First-principles data

According to GGA-PBEsol, cinnabar-type cadmium telluride has a volume of 30.3 A^3/atom. In experiments on CdTe (F-43m), the volume is 34.01 Å³/atom (diffraction).
At the GGA-PBEsol level, AlSb (F-43m) shows a volume of 29.3 A^3/atom. Experiment gives AlSb (F-43m) a volume of 28.86 Å³/atom (diffraction).
According to MACE-MPA-0 (machine-learned potential), orthorhombic tantalum pentoxide (Ta₂O₅) (Pmmn, No. 59) (remark: doubtful) has a volume of 14.2 A^3/atom. Experiment gives Ta2O5 (Pmmm) a volume of 12.73 Å³/atom (diffraction).
At the MACE-MPA-0 (machine-learned potential) level, orthorhombic Rb₂TeBr₃Cl₃ (Fmm2, No. 42) shows a volume of 36.0 A^3/atom.
At the revPBE level, trigonal ordered Na₀.₅Li₀.₅Se₀.₇₅S₀.₂₅ (P3m1, No. 156) shows a volume of 23.7 A^3/atom.
According to r2SCAN+rVV10, monoclinic SnTiS₄ (P2/m, No. 10) has a volume of 21.4 A^3/atom.
According to PET-OMat-S+D3(BJ) (machine-learned potential), orthorhombic In₂PBr (Pmn2₁, No. 31) has a volume of 28.9 A^3/atom.
At the MACE-MPA-0+D3(BJ) (machine-learned potential) level, beta-Si3N4 (P63/m) shows a volume of 10.4 A^3/atom. Experimentally, Si3N4 (P63/m) has a volume of 10.40 Å³/atom (295 K, diffraction).
According to PBE+D3(BJ), cristobalite-type germanium dioxide (P4₁2₁2, No. 92) has a volume of 14.1 A^3/atom. In experiments on GeO2 (P42/mnm), the volume is 9.23 Å³/atom (diffraction).
At the PET-OMat-S (machine-learned potential) level, Ta5Nb3C2N2 (Pm) shows a volume of 13.9 A^3/atom.
According to MACE-MPA-0 (machine-learned potential), orthorhombic indium monoselenide (InSe) (Pnnm, No. 58) has a volume of 28.8 A^3/atom.
According to GGA-PBE, GeSiN2O (Cc) has a volume of 13.2 A^3/atom.